* BH₃ (space group P6₃/m): r2SCAN+rVV10 calculated energy gap 3.54 eV
* Tl2V2Br5F (space group P-1): r2SCAN+U+rVV10 E_form -1.33 eV per atom
* Mn₅Rh₇Te₂ (space group R-3m): DFT-PBE magnetic anisotropy field μ₀H_K calculated with PBE 2.3 T, magnetic hardness parameter κ (PBE) 0.93, upper bound on the energy product (PBE) 351 kJ/m³, magnetization μ_0M (PBE) 1.33 T
* LiMgO₄V (space group Cmcm): r2SCAN+rVV10 mean atomic volume 10.6 Å³/atom [measured: volume 10.80 Å³/atom (293 K, diffraction)]
* Ni₂O₁₁Sr₄Ti₂ (space group I4/mmm): DFT-r2SCAN theoretical density 5.44 g/cm^3, ΔE vs. competing phases 34 meV atom⁻¹, cohesive energy 5.75 eV per atom
* Ba₃O₅Tl₄ (space group R-3m): r2SCAN+rVV10 net magnetization 0.00 Bohr magnetons per atom
* CaO (space group I4/mcm): PBEsol, harmonic lowest Γ-point optical phonon frequency (PBEsol, negative if imaginary) 106 cm^-1, highest zone-centre vibrational frequency in PBEsol neglecting LO–TO splitting 467 cm^-1, minimum phonon wavenumber over wave vectors that double the unit cell (DFT-PBEsol, negative when imaginary) 32 cm^-1, largest imaginary phonon frequency from PBEsol (shown as negative, 0 if none) 0 cm^-1, highest phonon frequency calculated with PBEsol 549 cm^-1, ⟨ωph⟩ from PBEsol 292 cm^-1 [measured: CaO (Fm-3m): highest zone-centre phonon 311 cm⁻¹]
* alpha-AlB₄Lu: DFT-r2SCAN E_form -0.54 eV per atom